The (10-10) surface of Sr6RhSb2 (P-62m) (15.0 Å film) was studied in r2SCAN+SOC, where its calculated bandgap energy equals 0.00 eV.
Sb substituting for Se (site 3 of 3) in W2Se3Te (P-6m2) (1 in 18) was studied in DFT (LDA), where its calculated width of the largest electronic gap close to E$_F$ equals 0.471 eV and its calculated HOMO-LUMO gap equals 0.000 eV.
Within DFT (LDA), the (11$\bar{2}$0) surface of SrPtTeO$_6$ (P312) (slab thickness = 5.2 Å) (remark: doubtful: the gap is so narrow that the bands may be crossed or inverted) is found to have a calculated bandgap energy of 0.09 eV.
Nickel-site silver (AgNi) in BaNi$_2$Ge (R$\bar{3}$m) (1 out of 16) was studied in HSEsol, where its electronic density of states near the Fermi level (within about 0.4 eV) equals 0.502 states/eV per atom.
Oxygen-site sulfur (SO) (site 1 of 3) in lanthanum metaborate (C2/c) (1 out of 36) was studied in DFT-HSE06, where its calculated width of the largest electronic gap close to E$_F$ equals 5.863 eV and its calculated HOMO-LUMO gap equals 5.863 eV.
Neutral gallium on the indium site (GaIn) (site 1 of 4) in In$_2$GaPAs$_2$ (P3m1) (48-atom cell, μ$_i$ = μ$_i$(pure element)) was studied in r2SCAN+D3(BJ), where its defect formation energy equals -0.19 eV.
Na$_2$AuSb (Cmcm) was studied in DFT-HSE06, where its calculated width of the largest electronic gap close to E$_F$ equals 0.624 eV and its calculated HOMO-LUMO gap equals 0.624 eV.
Within DFT-HSE06, the (001) surface of Mn$_5$Ga$_6$ (Immm) (slab thickness = 11.8 Å) (remark: doubtful: it includes the strain energy of another functional's geometry) is found to have a surface energy γ of 0.68 J m⁻².
A free-standing 2D crystal of molybdenum(IV) telluride was studied in LAK, where its ionisation energy equals 4.91 eV.
Within DFT-PBEsol, the (100) surface of Mg2LaPd2 (I4/mmm) (4.1 Å film) is found to have a calculated bandgap energy of 0.00 eV.
A free-standing 2D crystal of GeSeTe (P2$_1$/m) (2-layer) was studied in DFT-r2SCAN, where its WF equals 4.57 eV.
The (110) surface of Ag2Cu7 (Immm) (4.2 Å film) was studied in r2SCAN+SOC (remark: doubtful: it includes the strain energy of another functional's geometry), where its surface energy γ equals 1.35 J m⁻².
A sheet of GaGeSe (R-3m) (2 layers) was studied in DFT (LDA), where its calculated bandgap energy equals 0.58 eV.
Mg$_3$WN$_4$ (Pmn2$_1$) was studied in DFT-r2SCAN, where its unit-cell parameter a equals 6.734 angstrom, its b-axis length equals 5.821 angstrom and its c-axis length equals 5.243 angstrom. In experiments on it, a = 6.751, b = 5.854, c = 5.232 Å (295 K, laboratory powder XRD, on the paper's own axes).
Within DFT-r2SCAN, neutral zinc on the germanium site (ZnGe) in ZnSnGe$_2$O$_7$ (C2) (33-atom cell, μ$_i$ = μ$_i$(pure element)) is found to have a defect formation energy of 5.00 eV.
Within r2SCAN+D3(BJ)-ATM, Ag$_2$Cu$_7$Al$_3$ (Imm2) is found to have an electronic density of states near the Fermi level (within about 0.4 eV) of 0.269 states/eV per atom.